According to perturbation theory (r2SCAN), keutschite (AgCu2AsS4) has an electronic relative permittivity ε_el provided to AMSET of 12.0.

When LaRuSn3 (Pm-3n) is measured, the volume is 23.34 Å³/atom (diffraction). At the r2SCAN level, LaRuSn3 (Pm-3n) shows a V/N of 24 Å3/atom.

At the Boltzmann equation in r2SCAN, with Be's mass set to 65.4 level, BeSnP2 (P-4m2) (temperature: 300, grain: 20, mass of: Be, mass: 65.4) shows a wave-like tunneling fraction of the lattice thermal conductivity at 300 K from the Boltzmann transport equation in r2SCAN with the mass of one element altered of 0.15 %, a relative weight of four-phonon processes in the scattering of heat-conducting phonons at 300 K after changing the mass of one atomic species (r2SCAN Boltzmann transport) of 8.4 %, a mean free path above which phonons carry half of the heat at 300 K (Boltzmann transport equation, r²SCAN, altered mass for one element) of 238.1 nm, a lattice thermal conductivity along the a axis at 300 K from the Boltzmann transport equation in r2SCAN with the atomic mass of one element changed of 43.26 W/(m K), a κ_l,b (300 K, BTE, r2SCAN, mass substitution on one element) of 43.26 W/(m K) and a κ_ph ∥ c (300 K, phonon BTE, DFT-r2SCAN, modified mass for one element) of 34.23 W/(m K).

According to r2SCAN, Mg5Hg2Ga (321) (I4/mcm) has a specific surface energy of 0.7 J m-2.

In experiments on ZrNb6 (phase not stated), the superconducting temperature is 10.8 K. According to isotropic Eliashberg theory in r2SCAN, ZrNb6 (R-3) has a superconducting transition temperature from isotropic Eliashberg theory of 19.4 K.

According to r2SCAN, Cs2NaNi3RhTe6 (0001) (R-3m) (treated as non-magnetic) has a valence band maximum below the vacuum level of 2.3 eV.

At the r2SCAN level, PtTiO4 (Pnma) shows a computed band gap E_g of 1.6 eV.

According to r2SCAN, RuIr2ZnGa2Ge2 (103) (Pnn2) has a specific surface energy of 1.6 J m-2.

At the r2SCAN level, HoS2 (P4/nmm) shows a formation energy from the elements of -1.9 eV atom⁻¹.

At the r2SCAN level, LiC6 (Cmmm) shows a magnetic moment per atom of 0.0 Bohr magnetons per atom.

According to ensemble Monte Carlo (on r2SCAN's valleys corrected by HSE06), AgBe2AlTe4 (I-4) (bands: hse06, direction: fastest, kelvin: 300, field: 100, length: 50) has an electron peak velocity v_peak of 0.92 10⁷ cm/s, a field required for 90% of maximum electron velocity of 35 kV/cm, a (v_peak − v_d(2E_peak))/v_peak for electrons of 9 %, an electron drift velocity v_d at E = 100 kV/cm of 0.87 10⁷ cm/s, a mean electron energy ⟨E⟩ (F = 100 kV/cm) of 0.155 eV and an average electron velocity over the first 50 nm at 100 kV/cm of 0.99 10⁷ cm/s.

At the r2SCAN+rVV10 level, RbNdTe2 (R-3m) (temperature: 300) shows a largest principal value of the r2SCAN BTE lattice thermal conductivity tensor at 300 K of 2.89 W/(m K), an average LTC at 300 K excluding isotope scattering, from r2SCAN Boltzmann transport calculations of 2.61 W/(m K), a Γ_4ph/Γ_total of heat-carrying phonons (r2SCAN+vdW, 300 K) of 12 %, a κ-weighted median phonon MFP (r2SCAN, BTE, 300 K) of 16.1 nm, a r2SCAN-BTE κ_l ∥ a at 300 K of 2.89 W/(m K) and a r2SCAN lattice thermal conductivity κ_L in the b direction at 300 K from the phonon Boltzmann equation of 2.89 W/(m K).